Computed values

Q: What does r²SCAN give for ordered FeAl$_{1.5}$Ga$_{0.5}$ in C2, No. 5 (ε$_{biax}$ = -1% in the (001) plane)?
A: The lowest zone-center optical phonon frequency (negative if imaginary) is 117.8 cm-1.

Task: estimate the HSE06+D3(BJ) result for Ta2WVS8 in Pmm2.
Answer: E$_{form}$ -1.2 eV atom⁻¹

Task: estimate the HSE result for Fe6SnGe in P4/mmm.
Answer: E$_{form}$ -0.1 eV atom⁻¹

Task: estimate the MACE-MPA-0 (machine-learned potential) result for ordered Cd$_{0.5}$Hg$_{0.5}$Se$_{0.5}$Te$_{0.5}$ in Pm, No. 6 (+1.6% uniaxial strain parallel to [001]).
Answer: lowest zone-center optical phonon frequency (negative if imaginary) 22.62 cm-1

Task: estimate the HSE result for the strontium hafnium oxide Sr$_{2}$HfO$_{4}$ in Pbam, No. 55 (ε$_{biax}$ = +3% in the (001) plane).
Answer: lowest zone-center optical phonon frequency (negative if imaginary) 60.95 cm-1

Task: estimate the HSE result for ordered Cs$_{0.5}$K$_{0.5}$NaSe in P4mm, No. 99.
Answer: calculated band gap 2.9 eV

Q: What does GGA-PBEsol give for SrAg2Zn in R-3m?
A: The θ$_{D}$ from the mean sound velocity is 208.2 K.

Task: estimate the GGA-PBEsol result for CsScGeBr$_{6}$ in P312, No. 149.
Answer: volume per atom 38 Å³ per atom

Task: estimate the r²SCAN result for ordered Mg$_{0.5}$Zn$_{0.5}$Cu$_{2}$ in F$\bar{4}$3m, No. 216.
Answer: DOS within ~0.2 eV of E$_{F}$ 0.389 states/eV per atom

Q: What does MACE-MPA-0 (machine-learned potential) give for the yttrium lithium sulfide Y$_{5}$LiS$_{8}$ in I$\bar{4}$, No. 82?
A: The elastic stiffness constant C$_{44}$ is 30.49 GPa, the maximum zone-centre phonon frequency ω$_{max}$ of the modelled cell is 306.4 cm-1, the Poisson's ratio (Voigt–Reuss–Hill average) is 0.300, the polycrystalline longitudinal sound velocity is 5.412 km s⁻¹, the v$_{t}$ (polycrystal) is 2.892 km s⁻¹ and the θ$_{D}$ from the mean sound velocity is 350.7 K.

Task: estimate the SCAN+rVV10 result for InRhPdZn intermetallic in F$\bar{4}$3m, No. 216.
Answer: E$_{form}$ -0.5 eV atom⁻¹

Q: What does optB88-vdW give for the lead selenide PbSe$_{2}$ in I4/mcm, No. 140?
A: The volume per atom is 27 Å³ per atom.

Q: What does r²SCAN give for Rb$_{2}$MoH$_{4}$Br$_{2}$ in I4/mmm, No. 139 (remark: doubtful: two programs disagree under PBEsol)?
A: The largest local spin magnetic moment μ$_{spin}$ is 1.111 μB.

Q: What does GGA-PBEsol give for Hg$_{2}$SiTe$_{4}$ in I$\bar{4}$2m, No. 121?
A: The lowest zone-center optical phonon frequency (negative if imaginary) is 35.55 cm-1.

Task: estimate the PET-OMat-S (machine-learned potential) result for Nb$_{3}$V$_{2}$Fe intermetallic in P2/m, No. 10.
Answer: maximum zone-centre phonon frequency ω$_{max}$ of the modelled cell 256.7 cm-1

Task: estimate the PET-OMAD-S (machine-learned potential) result for HfAuGa in F-43m (remark: without LO-TO splitting).
Answer: highest phonon wavenumber at q = 0 (without LO–TO splitting) 175 cm-1

Task: estimate the PET-MAD-S 1.6 (machine-learned potential) result for TlPS$_{2}$Se$_{2}$ in P1, No. 1.
Answer: lowest zone-center optical phonon frequency (negative if imaginary) 55.21 cm-1

Experiment gives unstrained Al2Se3 (Cc) a band gap of 3.1 eV.
Q: What does HISS give for the aluminum selenide Al$_{2}$Se$_{3}$ in Cc, No. 9 (ε$_{biax}$ = -1% in the (001) plane)?
A: The calculated band gap is 3.5 eV.

Task: estimate the HSE result for the sodium rubidium potassium antimonide NaRbKSb in F$\bar{4}$3m, No. 216 (remark: doubtful).
Answer: orientationally averaged effective hole mass (harmonic average) 2.043 m0

Q: What does r²SCAN give for ordered Cs$_{0.5}$Rb$_{0.5}$In$_{0.5}$Ga$_{0.5}$O$_{2}$ in I$\bar{4}$, No. 82 (3 GPa)?
A: The calculated band gap is 3.1 eV.

Task: estimate the GGA-PBEsol result for ZnIn$_{3}$AsTe$_{4}$ in P1, No. 1 (remark: doubtful).
Answer: static dielectric constant 15

Q: What does GGA-PBEsol give for calcite CaCO$_{3}$ in R$\bar{3}$c, No. 167 (ε$_{biax}$ = +2.25% in the (10$\bar{1}$0) plane)?
A: The strain energy is 3.779 meV per atom and the average of the two in-plane principal stresses (tension taken as positive) is 2.454 GPa.

Q: What does HSEsol+SOC give for Pt2NiPdSi2 in P-4m2?
A: The volume per atom is 13 Å³ per atom.

Q: What does BEEF-vdW give for KAuSe2 in P4/mbm (-2% biaxial strain in the (100) plane)?
A: The strain energy is 4.232 meV per atom and the average of the two in-plane principal stresses (tension taken as positive) is -1.143 GPa.